formula & symmetry & system & method & remark & volume [A^3/atom] & expt. \\
\hline
B1 CaTe & - & - & DFT (PBEsol) & - & 31 & volume 31.93 Å³/atom (diffraction) \\
FeSe2 & Pa-3 & - & PET-OMAD-S (machine-learned potential) & - & 15 & FeSe2 (Pnnm): volume 16.51 Å³/atom (148 K, diffraction) \\
alpha-Sn & - & at a pressure of 2 GPa & GFN1-xTB (tight binding) & - & 33 & Sn (Fd-3m) at ambient pressure: volume 34.19 Å³/atom (diffraction) \\
trigonal PdNiSn2 & No. 164 & - & r2SCAN meta-GGA & - & 19 & - \\
tetragonal YScAl2N4 & No. 99 & - & PET-OMat-S (machine-learned potential) & - & 11 & - \\
β-Cu3Sb & - & - & DFT (PBEsol) & - & 14 & - \\
rhombohedral Ca2PI & No. 166 & at a pressure of 4 GPa & DFT (PBEsol) & - & 26 & Ca2PI (R-3m) at ambient pressure: volume 29.75 Å³/atom (diffraction) \\
tetragonal HfZr2CN2 & No. 107 & - & MACE-MPA-0 (machine-learned potential) & - & 12 & - \\
BeSO4 & I-4 & +1.2% biaxial strain in the (001) plane & DFT-LDA & - & 11 & unstrained BeSO4 (I-4): volume 11.59 Å³/atom (diffraction) \\
K3Ba & Fm-3m & - & DFT (PBEsol) & doubtful & 68 & - \\
CsCl-type CoAl & - & biaxial ε∥ = -1.6%, (001) plane & r2SCAN meta-GGA & - & 11 & - \\
beta-NaN3 & - & - & DFT (PBEsol) & - & 15 & - \\
Hf2NbCN2 & P3m1 & - & PET-OMAD-S (machine-learned potential) & - & 11 & - \\
rock-salt CaS & Fm-3m & -1.6% biaxial strain in the (111) plane & DFT (PBEsol) & - & 22 & unstrained CaS (Fm-3m): volume 23.03 Å³/atom (diffraction) \\
rock-salt ScAs & No. 225 & at a pressure of 4 GPa & PW91 & - & 20 & ScAs (Fm-3m) at ambient pressure: volume 20.39 Å³/atom (diffraction) \\
zinc-blende CdSe & F-43m & - & r2SCAN meta-GGA & - & 29 & CdSe (P63mc): volume 28.05 Å³/atom (diffraction) \\
hexagonal Na & No. 194 & - & r2SCAN meta-GGA & - & 37 & volume 37.81 Å³/atom (5 K, diffraction) \\
hexagonal Mg7Zn & No. 187 & - & r2SCAN meta-GGA & - & 21 & - \\
Si2GeSn & P-4m2 & -1% biaxial strain in the (001) plane & CHGNet 0.3.0 (machine-learned potential) & - & 25 & - \\
WC-type TaN & - & at a pressure of 12 GPa & r2SCAN meta-GGA & - & 10 & TaN (P-6m2) at ambient pressure: volume 10.78 Å³/atom (diffraction) \\
Cd2SSe & P-4m2 & +1% uniaxial strain along [001] & Stillinger-Weber (force field) & - & 26 & - \\
tetragonal In2AlN3 & No. 119 & - & DFT (PBE) & - & 14 & - \\
orthorhombic TiMoN2 & No. 44 & biaxial ε∥ = -0.8%, (001) plane & r2SCAN meta-GGA & - & 10 & - \\
VP & P63/mmc & - & r2SCAN+SOC & - & 14 & - \\
Al & Fm-3m & - & AM05 & - & 16 & volume 16.60 Å³/atom (diffraction) \\
KLiTe & P4/nmm & - & PET-OMat-S (machine-learned potential) & - & 30 & volume 30.12 Å³/atom (diffraction) \\
B1 PbS & - & - & DFT (PBEsol) & - & 26 & volume 25.91 Å³/atom (150 K, diffraction) \\
2H-SiC & - & uniaxial strain ε = -1.2% along [0001] & PET-MAD-S 1.6 (machine-learned potential) & - & 10 & unstrained SiC (P63mc): volume 10.34 Å³/atom (diffraction) \\
cubic Cu2O & No. 224 & - & r2SCAN meta-GGA & - & 13 & volume 12.97 Å³/atom (diffraction) \\
tetragonal Hf4SiGe3S4 & No. 121 & - & DFT-LDA & - & 16 & - \\
rock-salt ScSb & - & - & DFT-LDA & - & 24 & volume 25.14 Å³/atom (diffraction) \\
rhombohedral Sr2AsBr & No. 166 & - & WC & - & 32 & - \\